thorium oxysulfide in #129 by GGA-PBEsol -> average volume per atom 17.3 Å³ per atom; vs expt.: volume 17.62 Å³/atom (100 K, diffraction)
NiSO$_4$·H$_2$O in #15 by rVV10 -> average volume per atom 9.7 Å³ per atom; vs expt.: volume 9.50 Å³/atom (diffraction)
cubic scandium oxide by r²SCAN -> average volume per atom 11.9 Å³ per atom; vs expt.: volume 11.92 Å³/atom (diffraction)
full-Heusler Pd$_2$TiSn by AM05 -> average volume per atom 16.2 Å³ per atom
Sn$_2$Ta$_2$O$_7$ in #227 by HSE06+D3 -> average volume per atom 13.4 Å³ per atom; vs expt.: volume 13.04 Å³/atom (diffraction)
antifluorite magnesium germanide by OFR2 -> average volume per atom 21.0 Å³ per atom
wurtzite-stannite Li$_2$CdGeS$_4$ by PBE+D3 -> average volume per atom 20.7 Å³ per atom; vs expt.: volume 21.10 Å³/atom (296 K, diffraction)
KAg$_2$SbS$_3$ in #2 by GGA-PBEsol -> average volume per atom 23.9 Å³ per atom; vs expt.: volume 24.70 Å³/atom (293 K, diffraction)
Na$_2$MnGe$_2$Se$_6$ in #140 by r2SCAN+rVV10 -> average volume per atom 25.9 Å³ per atom; vs expt.: volume 26.19 Å³/atom (153 K, diffraction)
LuSi in Cmcm by BEEF-vdW -> average volume per atom 20.0 Å³ per atom
Cu3Au-type Pd$_3$Pb by r2SCAN+D3 -> average volume per atom 16.6 Å³ per atom; vs expt.: volume 16.16 Å³/atom (diffraction)
quartz-type germanium dioxide by optB86b-vdW -> average volume per atom 13.5 Å³ per atom; vs expt.: volume 13.54 Å³/atom (298 K, diffraction)
CsGdCdSe$_3$ in #63 by vdW-DF-cx -> average volume per atom 31.0 Å³ per atom; vs expt.: volume 31.48 Å³/atom (153 K, diffraction)
NaCl-type strontium sulfide by r2SCAN+D4 -> average volume per atom 27.4 Å³ per atom; vs expt.: volume 27.27 Å³/atom (diffraction)
brown phase BaNd$_2$CuO$_5$ by GGA-PBEsol -> average volume per atom 14.3 Å³ per atom; vs expt.: volume 14.49 Å³/atom (diffraction)
GdIn$_3$ in #221 by vdW-DF2 -> average volume per atom 28.6 Å³ per atom
tantalum pentachloride in #12 by PET-OMat (a learned potential that was trained on PBE), at its own relaxed structure and not DFT's -> average volume per atom 34.5 Å³ per atom; vs expt.: volume 26.38 Å³/atom (193 K, diffraction)
AuCu3-type TmIn$_3$ by BEEF-vdW -> average volume per atom 25.1 Å³ per atom; vs expt.: volume 23.72 Å³/atom (diffraction)
OsAl$_2$ in #139 by GGA-PBEsol -> average volume per atom 13.8 Å³ per atom
Ti3AlC2 in P63/mmc by revPBE+D3 -> average volume per atom 12.1 Å³ per atom
Ti$_2$GaN in #194 by rev-vdW-DF2 -> average volume per atom 12.9 Å³ per atom
half-Heusler LaPdBi by PBE0 -> average volume per atom 27.5 Å³ per atom
2-manganese tetraphosphide by r²SCAN -> average volume per atom 14.5 Å³ per atom; vs expt.: volume 14.61 Å³/atom (diffraction)
tolbachite (CuCl2) in C2/m by PET-OMat (a learned potential that was trained on PBE), at its own relaxed structure and not DFT's -> average volume per atom 25.5 Å³ per atom; vs expt.: volume 21.92 Å³/atom (diffraction)